Calculated properties

| compound | symmetry | system | experiment | method | result |
|---|---|---|---|---|---|
| IrPdGeSi | Pm | +1.2% biaxial strain in the (100) plane | - | LDA | length of lattice vector a 5.425 Å; b lattice parameter 3.567 Å; unit cell dimension c 6.156 Å; ρ 11.13 g/cm³; mean nearest-neighbour distance 2.425 Å; shortest Pd–neighbor distance in the first coordination shell 2.418 Å |
| YTaO₄ | Cmmm | - | YTaO4 (C2/c): band gap = 5.0 eV (transmittance) | GW (G0W0@LDA) | computed lowest direct bandgap 4.499 eV |
| ordered Hf₀.₂₅Ti₀.₇₅Si₂ | Imm2 | +4.5% shear strain between [001] and [010] | - | r²SCAN | mean density of states in a window of roughly ±0.4 eV centred on EF 0.267 states/eV per atom |
| BaPbTi₂O₆ | Fm-3m | - | - | GW (G0W0@PBE) | computed bandgap energy 3.18 eV |